We ran r²SCAN on Fe7Mn3 (P3m1, trigonal) (+2.25% shear strain between [0001] and [11-20]) and found that its density of states within about 0.2 eV of the Fermi level is 1.194 states/eV per atom, its energy relative to the unstrained cell is 2.690 meV/atom and its shear stress is 3.784 GPa.
When ordered Cd0.125Mg0.875S0.75Se0.25 (P3m1, trigonal) is calculated with PBEsol, the hole mass (harmonic mean over directions) is 0.725 m_e.
When Hf3Nb3Pt2 (Pmm2, orthorhombic) is calculated with PBEsol, the density of states within about 0.2 eV of the Fermi level is 0.651 states/eV per atom.
We ran TASK on Hf2SnS5Se (P3m1, trigonal) (+1.5% biaxial strain in the (0001) plane) and found that its calculated smallest direct gap is 2.259 eV.
We ran HSE06+D3 on C3H7NO2 (P-1, triclinic) (remark: doubtful: two programs disagree under rVV10) and found that its volume is 9 Å³ per atom. As measured, C3H7NO2 (P-1) has a volume of 9.91 Å³/atom (diffraction).
We ran r²SCAN on CrN (I4/mmm) and found that its largest spin moment on one atom is 2.526 μB. When CrN (NaCl type) is measured, the ordered moment is 2.4 μB (for Cr, low temperature, neutron diffraction).
When SrRuO3 (P21/m) is calculated with rSCAN, the formation energy is -2.0 eV per atom.
When TiRhCoTl (F-43m, cubic) is calculated with revTPSS, the magnetic moment is 0.3 μB per atom.
When WHfTe4 (Cm, monoclinic) is calculated with rVV10, the density of states within about 0.2 eV of the Fermi level is 0.692 states/eV per atom.
We ran PBEsol on HgPbZn2S3Se (Cm) (on the lattice of CdHgZn2S3Se) (remark: doubtful: the gap is so narrow that the bands may be inverted) and found that its hole mass (harmonic mean over directions) is 0.913 m_e.
When Ga4Al3NAs6 (R3m, rhombohedral) (on the lattice of Ga4Al3NP6) is calculated with r²SCAN, the mean distance to the nearest neighbour is 2.266 Å and the mean distance from the As site to its 4 nearest neighbours is 2.340 Å.
When Mg4CdHgS6 (P2/m, monoclinic) is calculated with SCAN, the electron effective mass is 0.29 electron masses.